PBEsol run on zinc-blende ZnSe (F-43m), (110) surface, 8.0 Å film finished: electron affinity = 3.79 eV; vs expt.: electron affinity 4.12 eV ((110) face, photoemission ionisation energy minus band gap)